DFT results

formula & space group & system & theory & remark & volume per atom [Å3/atom] & observed \\
\hline
2H-NbS2 & P63/mmc & started as trigonal prismatic (2H) & GFN1-xTB (tight binding) & doubtful: it relaxed to a cell whose proportions differ from the given one's by over 8% & 16 & - \\
LiCoSi$_{2}$O$_{6}$ & No. 146 & - & HSE06 & - & 8 & - \\
Ta3Ti3Ir2 & R32 & - & MACE-MPA-0 (machine-learned potential) & - & 16 & - \\
MgGa$_{2}$GeN$_{4}$ & No. 121 & - & PBEsol & doubtful: it relaxed to a cell whose proportions differ from the given one's by over 8% & 12 & - \\
Ta$_{4}$Nb$_{7}$ & No. 2 & at 9 GPa & PET-OMat-S (machine-learned potential) & - & 17 & - \\
Cu$_{2}$SnTe$_{3}$ & No. 9 & P1 order & PET-OMat-S (machine-learned potential) & - & 29 & - \\
Bi$_{2}$GaSbTe$_{6}$ & No. 6 & Pm order with 30% unlike pairs & rVV10 & - & 34 & - \\
Ca$_{2}$AuCu$_{4}$As$_{3}$ & No. 115 & -1.2% biaxial strain in the (001) plane & r2SCAN & - & 18 & - \\
AgPtAu6 & I4/mmm & +1.5% biaxial strain in the (110) plane & PBEsol & - & 17 & - \\
NiTi$_{2}$S$_{4}$ & No. 12 & - & PBEsol & - & 15 & - \\
AsOF & P21 & -1% biaxial strain in the (010) plane & PET-OMAD-S+D3(BJ) (machine-learned potential) & - & 15 & - \\
In4AlPSb4 & R3m & - & PET-OMAD-S (machine-learned potential) & - & 31 & - \\
MnCr$_{2}$TiSe$_{6}$ & No. 146 & - & PET-OMat-S (machine-learned potential) & - & 21 & - \\
Hf$_{4}$BC$_{3}$ & No. 221 & - & LDA & - & 12 & - \\
BaCd$_{4}$GeSi$_{2}$ & No. 123 & - & SevenNet-0 (machine-learned potential) & - & 24 & - \\
CuMn$_{2}$NbO$_{6}$ & No. 146 & - & CHGNet 0.3.0 (machine-learned potential) & - & 12 & - \\
C$_{18}$H$_{8}$N$_{4}$O$_{2}$ & No. 12 & at 0.5 GPa & SevenNet-0+D3(BJ) (machine-learned potential) & - & 9 & C18H8N4O2 (C2/m) at ambient pressure: volume 10.04 Å³/atom (296 K, diffraction) \\
Mg2NaAlSe4 & I-42m & - & HSE06 & - & 26 & - \\
MgRuCo$_{2}$C & No. 123 & +1.5% biaxial strain in the (001) plane & PBEsol & - & 12 & - \\
PdTiNi$_{2}$Ge$_{2}$ & No. 187 & - & r2SCAN & - & 14 & - \\
Lu$_{2}$Cu$_{2}$SrPbTe$_{6}$ & No. 38 & - & r²SCAN+rVV10 & - & 28 & - \\
bcc Ge & - & - & MS2 & - & 18 & Ge (Fd-3m): volume 22.63 Å³/atom (diffraction) \\
ScWN$_{3}$ & No. 12 & - & r2SCAN & - & 13 & - \\
SnSi$_{4}$C & No. 44 & -2.4% biaxial strain in the (001) plane & PBEsol & - & 18 & - \\